ScCaAs (P4/nmm, tetragonal) was studied in r²SCAN (remark: doubtful), where its phonon-limited in-plane resistivity ρ_ab at 300 K equals 69.61 μΩ-cm, its phonon contribution to the c-axis resistivity at 300 K equals 109.6 μΩ-cm, its electron-phonon mass enhancement parameter λ equals 0.205 and its electron MFP at 300 K equals 6.387 nm.
ZrAu (P4/nmm) was studied in r²SCAN, where its phonon-limited in-plane resistivity ρ_ab at 300 K equals 14.04 μΩ-cm, its phonon contribution to the c-axis resistivity at 300 K equals 21.00 μΩ-cm, its electron-phonon mass enhancement parameter λ equals 0.267 and its electron MFP at 300 K equals 8.957 nm.
ZnCaBa (I4mm, tetragonal) was studied in r²SCAN, where its phonon-limited in-plane resistivity ρ_ab at 300 K equals 55.20 μΩ-cm, its phonon contribution to the c-axis resistivity at 300 K equals 46.63 μΩ-cm, its electron-phonon mass enhancement parameter λ equals 0.548 and its electron MFP at 300 K equals 4.326 nm.
In the lab, Ti2CGe (MAX phase) shows a resistivity of 30 μΩ cm (300 K, residual resistivity ratio 3.2). Within PBEsol, Ti2CGe (R3m, rhombohedral) is found to have a phonon-limited in-plane resistivity ρ_ab at 300 K of 13.29 μΩ-cm, a phonon contribution to the c-axis resistivity at 300 K of 29.55 μΩ-cm, an electron-phonon mass enhancement parameter λ of 0.326 and an electron MFP at 300 K of 7.901 nm.
W4Cu (I4/mmm) was studied in r²SCAN, where its phonon-limited in-plane resistivity ρ_ab at 300 K equals 79.16 μΩ-cm, its phonon contribution to the c-axis resistivity at 300 K equals 64.98 μΩ-cm, its electron-phonon mass enhancement parameter λ equals 0.950 and its electron MFP at 300 K equals 2.992 nm.
TaHfBa2O6 (P4/mmm, tetragonal) was studied in r²SCAN, where its phonon-limited in-plane resistivity ρ_ab at 300 K equals 25.30 μΩ-cm, its phonon contribution to the c-axis resistivity at 300 K equals 22.67 μΩ-cm, its electron-phonon mass enhancement parameter λ equals 0.267 and its electron MFP at 300 K equals 9.873 nm.
AuPtW (I4mm, tetragonal) (on the lattice of WPtNi) was studied in PBEsol, where its phonon-limited in-plane resistivity ρ_ab at 300 K equals 6.757 μΩ-cm, its phonon contribution to the c-axis resistivity at 300 K equals 8.800 μΩ-cm, its electron-phonon mass enhancement parameter λ equals 0.264 and its electron MFP at 300 K equals 13.50 nm.
La2PTe (P4/mmm) was studied in r²SCAN, where its phonon-limited in-plane resistivity ρ_ab at 300 K equals 22.38 μΩ-cm, its phonon contribution to the c-axis resistivity at 300 K equals 26.78 μΩ-cm, its electron-phonon mass enhancement parameter λ equals 0.281 and its electron MFP at 300 K equals 9.180 nm.
Ti4PdAg3 (P4/mmm) was studied in r²SCAN, where its phonon-limited in-plane resistivity ρ_ab at 300 K equals 37.94 μΩ-cm, its phonon contribution to the c-axis resistivity at 300 K equals 46.84 μΩ-cm, its electron-phonon mass enhancement parameter λ equals 0.965 and its electron MFP at 300 K equals 2.128 nm.
Within r²SCAN, Mo3NbHf2 (R-3m, rhombohedral) is found to have a phonon-limited in-plane resistivity ρ_ab at 300 K of 14.06 μΩ-cm, a phonon contribution to the c-axis resistivity at 300 K of 16.62 μΩ-cm, an electron-phonon mass enhancement parameter λ of 0.294 and an electron MFP at 300 K of 9.585 nm.
Experimentally, unstrained Na (Im-3m) has a resistivity of 4.3 μΩ cm (273 K) and an electron–phonon coupling constant of 0.16 (empirical, from tunnelling, Tc and specific heat). Experimentally, unstrained Na (bcc, Im-3m) has a resistivity of 4.75 μΩ cm. Within PBEsol, Na (Im-3m, cubic) (-2.25% biaxial strain in the (111) plane) is found to have a phonon-limited in-plane resistivity ρ_ab at 300 K of 3.206 μΩ-cm, a phonon contribution to the c-axis resistivity at 300 K of 3.492 μΩ-cm, an electron-phonon mass enhancement parameter λ of 0.183 and an electron MFP at 300 K of 41.52 nm.
In experiments on Au0.5Pt0.5 (alloy), the resistivity is 43.5 μΩ cm (quenched single-phase solid solution, approximate maximum near 50% Au). Within r²SCAN, PtAu (P63/mmc) is found to have a phonon-limited in-plane resistivity ρ_ab at 300 K of 5.839 μΩ-cm, a phonon contribution to the c-axis resistivity at 300 K of 5.546 μΩ-cm, an electron-phonon mass enhancement parameter λ of 0.260 and an electron MFP at 300 K of 17.46 nm.
NiPdGe (P4/nmm, tetragonal) (+1% uniaxial strain along [001], other dimensions held) was studied in r²SCAN, where its phonon-limited in-plane resistivity ρ_ab at 300 K equals 12.22 μΩ-cm, its phonon contribution to the c-axis resistivity at 300 K equals 12.82 μΩ-cm, its electron-phonon mass enhancement parameter λ equals 0.127 and its electron MFP at 300 K equals 24.72 nm.
Pd4AuCu (P4/mmm) was studied in r²SCAN, where its phonon-limited in-plane resistivity ρ_ab at 300 K equals 7.521 μΩ-cm, its phonon contribution to the c-axis resistivity at 300 K equals 8.639 μΩ-cm, its electron-phonon mass enhancement parameter λ equals 0.237 and its electron MFP at 300 K equals 15.55 nm.
Within PBEsol, ZnCu2AsS4 (I-42m, tetragonal) (remark: doubtful) is found to have a phonon-limited in-plane resistivity ρ_ab at 300 K of 125.8 μΩ-cm, a phonon contribution to the c-axis resistivity at 300 K of 273.5 μΩ-cm, an electron-phonon mass enhancement parameter λ of 0.495 and an electron MFP at 300 K of 2.378 nm.
PtRu2Y3 (P4/mmm, tetragonal) (on the lattice of Y3Ru2Ni) was studied in PBEsol, where its phonon-limited in-plane resistivity ρ_ab at 300 K equals 8.040 μΩ-cm, its phonon contribution to the c-axis resistivity at 300 K equals 5.185 μΩ-cm, its electron-phonon mass enhancement parameter λ equals 0.132 and its electron MFP at 300 K equals 24.49 nm.
Within r²SCAN, NiSrSi2 (R3m, rhombohedral) is found to have a phonon-limited in-plane resistivity ρ_ab at 300 K of 18.02 μΩ-cm, a phonon contribution to the c-axis resistivity at 300 K of 60.69 μΩ-cm, an electron-phonon mass enhancement parameter λ of 0.246 and an electron MFP at 300 K of 11.58 nm.
Hf4SiC2As (P-6m2, hexagonal) was studied in r²SCAN, where its phonon-limited in-plane resistivity ρ_ab at 300 K equals 25.19 μΩ-cm, its phonon contribution to the c-axis resistivity at 300 K equals 92.00 μΩ-cm, its electron-phonon mass enhancement parameter λ equals 0.384 and its electron MFP at 300 K equals 6.454 nm.
Pd3Zn (P-6m2) was studied in PBEsol, where its phonon-limited in-plane resistivity ρ_ab at 300 K equals 5.350 μΩ-cm, its phonon contribution to the c-axis resistivity at 300 K equals 6.923 μΩ-cm, its electron-phonon mass enhancement parameter λ equals 0.155 and its electron MFP at 300 K equals 18.24 nm.
Rh2SrSiAs (I4mm, tetragonal) was studied in r²SCAN, where its phonon-limited in-plane resistivity ρ_ab at 300 K equals 54.16 μΩ-cm, its phonon contribution to the c-axis resistivity at 300 K equals 42.35 μΩ-cm, its electron-phonon mass enhancement parameter λ equals 0.483 and its electron MFP at 300 K equals 4.230 nm.
In experiments on HfGe (Pnma), the resistivity is 160 μΩ cm (polycrystal, 293 K, four-probe). HfGe (P6_3/mmc, hexagonal) was studied in r²SCAN, where its phonon-limited in-plane resistivity ρ_ab at 300 K equals 19.62 μΩ-cm, its phonon contribution to the c-axis resistivity at 300 K equals 13.49 μΩ-cm, its electron-phonon mass enhancement parameter λ equals 0.111 and its electron MFP at 300 K equals 28.11 nm.
Within r²SCAN, AgBaSi (P6_3/mmc, hexagonal) is found to have a phonon-limited in-plane resistivity ρ_ab at 300 K of 22.76 μΩ-cm, a phonon contribution to the c-axis resistivity at 300 K of 160.7 μΩ-cm, an electron-phonon mass enhancement parameter λ of 0.430 and an electron MFP at 300 K of 5.078 nm.
Within PBEsol, RuTi2Ta (P4/mmm, tetragonal) (on the lattice of ZrTi2Ru) is found to have a phonon-limited in-plane resistivity ρ_ab at 300 K of 26.60 μΩ-cm, a phonon contribution to the c-axis resistivity at 300 K of 55.42 μΩ-cm, an electron-phonon mass enhancement parameter λ of 0.621 and an electron MFP at 300 K of 3.686 nm.
VTiP (P-62m, hexagonal) was studied in PBEsol (remark: doubtful), where its phonon-limited in-plane resistivity ρ_ab at 300 K equals 207.1 μΩ-cm, its phonon contribution to the c-axis resistivity at 300 K equals 92.54 μΩ-cm, its electron-phonon mass enhancement parameter λ equals 0.855 and its electron MFP at 300 K equals 1.186 nm.